First-principles data

2H-PbI2 (P-3m1), -2.25% biaxial strain in the (0001) plane by PET-OMat-S+D3(BJ) (machine-learned potential) -> volume 40.8 Å^3/atom; vs expt.: unstrained PbI2 (P-3m1): volume 41.79 Å³/atom (diffraction)
S (R-3) by r²SCAN+D3(BJ) -> volume 23.1 Å^3/atom; vs expt.: volume 24.10 Å³/atom (diffraction)
TaNb₃P₄ (Cc), ordered Cc structure with 38% unlike-atom pairs by PET-OMat-S (machine-learned potential) -> volume 16.1 Å^3/atom
ZrTi3Si4 (Cmc21) by PBE -> volume 15.7 Å^3/atom